Formula, Space group, Theory, Result, observed
Cs2AgInCl6 double perovskite, Fm-3m, AM05, cell parameter a 10.502 Å, "a = 10.481 Å (cubic double perovskite (elpasolite), powder XRD)"
m-hafnium(IV) oxide, -, DFT (PBE), cell parameter a 5.159 Å; b-axis lattice constant 5.212 Å; c-axis length 5.344 Å; β 99.67 °, "a = 5.116, b = 5.172, c = 5.295 Å (on the paper's own axes)"
orthorhombic perovskite strontium zirconium trioxide, Pnma, SCAN, cell parameter a 5.834 Å; b-axis lattice constant 8.191 Å; c-axis length 5.784 Å, "a = 4.101 Å (perovskite, on the paper's own axes)"
orthorhombic Ba2SiO4, Pnma, optB88-vdW, cell parameter a 7.526 Å; b-axis lattice constant 5.810 Å; c-axis length 10.262 Å, "a = 7.507, b = 5.811, c = 10.22 Å (powder XRD, on the paper's own axes)"
monoclinic hexavanadium tridecaoxide (V₆O₁₃), C2/m, r2SCAN+U, cell parameter a 11.919 Å; b-axis lattice constant 3.662 Å; c-axis length 10.144 Å; β 100.83 °, "a = 11.922, b = 3.68, c = 10.138 Å (on the paper's own axes)"
orthorhombic arsenic anhydride (As₂O₅), P2₁2₁2₁, vdW-DF3-opt2, cell parameter a 4.678 Å; b-axis lattice constant 8.476 Å; c-axis length 8.755 Å, "a = 4.626, b = 8.45, c = 8.646 Å (diffraction, on the paper's own axes)"
orthorhombic Fe₃Al₂Si₄, Cmcm, r2SCAN+rVV10, cell parameter a 3.621 Å; b-axis lattice constant 12.100 Å; c-axis length 9.960 Å, "a = 3.669, b = 12.385, c = 10.147 Å (293 K, diffraction, on the paper's own axes)"
trigonal CsTa₃O₆(SeO₃)₂, P-3m1, vdW-DF-cx, cell parameter a 5.563 Å; c-axis length 10.502 Å, "a = 5.515, c = 10.571 Å (293 K, diffraction)"
beta-beryllium diiodide, -, optB88-vdW, cell parameter a 12.211 Å; c-axis length 21.378 Å, "a = 12.19, c = 21.325 Å (diffraction)"
perovskite barium zirconium trisulfide, -, rev-vdW-DF2, cell parameter a 7.108 Å; b-axis lattice constant 9.980 Å; c-axis length 6.986 Å, "a = 7.061, b = 9.977, c = 7.014 Å (powder XRD, on the paper's own axes)"
dolomite CaMg(CO3)2, R-3, RPBE, cell parameter a 4.907 Å; c-axis length 16.614 Å, "a = 4.806, c = 16.006 Å (dolomite)"
rock-salt LiCl, Fm-3m, rVV10, cell parameter a 5.109 Å, a = 5.14 Å (298 K)
α-K₂Hg₃Sn₂S₈, -, optB86b-vdW, cell parameter a 19.645 Å; b-axis lattice constant 9.982 Å; c-axis length 8.362 Å, "a = 19.563, b = 9.853, c = 8.467 Å (single crystal, single-crystal X-ray diffraction, on the paper's own axes)"
orthorhombic K₂PdSe₁₀, Pbam, r2SCAN-L, cell parameter a 8.459 Å; b-axis lattice constant 16.674 Å; c-axis length 11.117 Å, -
bcc elemental rubidium, -, HSE06 hybrid DFT, cell parameter a 5.728 Å, a = 5.585 Å
chalcopyrite silver aluminium diselenide, -, HSE06 hybrid DFT, cell parameter a 6.005 Å; c-axis length 10.999 Å, a = 5.968 Å